DFT results

formula & space group & system & method & remark & result & experiment \\
\hline
cubic CaSn3Te4 & No. 221 & - & PBEsol & doubtful & θD from the mean sound velocity 217.1 K & - \\
WC-type MoN & P-6m2 & (11-20) surface, 7.1 Å film & r2SCAN & doubtful: it includes the strain energy of another functional's geometry & specific surface energy 2.1 J m-2 & - \\
rock-salt zinc oxide(110) surface & - & thickness t = 10.7 Å & PBE & - & average nearest-neighbor distance 2.097 Å; vertical distance between the film's topmost and bottommost nuclei 9.075 Å; closest atom–atom distance 2.051 Å & - \\
trigonal WMo2(0001) surface & No. 164 & thickness t = 5.4 Å & r2SCAN+rVV10 & - & density of states within about 0.2 eV of the Fermi energy 1.020 states/eV per atom & - \\
tetragonal WTiO4(100) surface & No. 119 & thickness t = 3.9 Å & PBE & - & density of states within about 0.2 eV of the Fermi energy 0.493 states/eV per atom & - \\
cubic nickel (Ni) & No. 225 & - & revPBE & - & total magnetic moment per atom 0.6 μB/atom & saturation moment per atom 0.604 μB (fcc) \\
tetragonal TiTaRu2 & No. 123 & - & PBE & - & V/N 15 Å3/atom & - \\
hexagonal WOSe & No. 187 & Nb atom occupying a W lattice site (next to 6 O), 25% Nb-doped & rev-vdW-DF2 & - & unit cell dimension a 3.067 Å; unit-cell edge length c 11.63 Å; mean dopant-site bond length (CN = 6) 2.123 Å; relative change in volume per atom 0.524 % & - \\
monoclinic Nb5C2N3 & No. 8 & neutral vacant Nb site (site 5 of 5), supercell size: 30 atoms, reference: pure elements & PET-OMat-S (machine-learned potential) & - & defect formation enthalpy ΔHf 4.7 eV & - \\
LiAgF2 & Pmn21 & (100) surface, 9.4 Å film & rSCAN & - & E_vac − E_VBM 6.3 eV & - \\
tetragonal Li3AgCl3Br(100) surface & No. 107 & thickness t = 5.2 Å & PBE & - & specific surface energy 0.1 J m-2 & - \\
hexagonal RhCo(11-20) surface & No. 187 & thickness t = 8.0 Å & PBEsol & doubtful: it includes the strain energy of another functional's geometry & specific surface energy 2.7 J m-2 & - \\
TiSnSe & P3m1 & (11-20) surface, 8.4 Å film & PBE & doubtful: it includes the strain energy of another functional's geometry & specific surface energy 0.8 J m-2 & - \\
orthorhombic ZrTiSn2 & No. 31 & - & r2SCAN & - & density of states within about 0.2 eV of the Fermi energy 0.347 states/eV per atom & - \\
orthorhombic TiWO5(100) surface & No. 31 & thickness t = 7.6 Å & LDA & - & electron affinity χ 5.1 eV & - \\
orthorhombic rhodium germanide & - & - & PET-OMat-S (machine-learned potential) & - & V/N 16 Å3/atom & volume 15.01 Å³/atom (diffraction) \\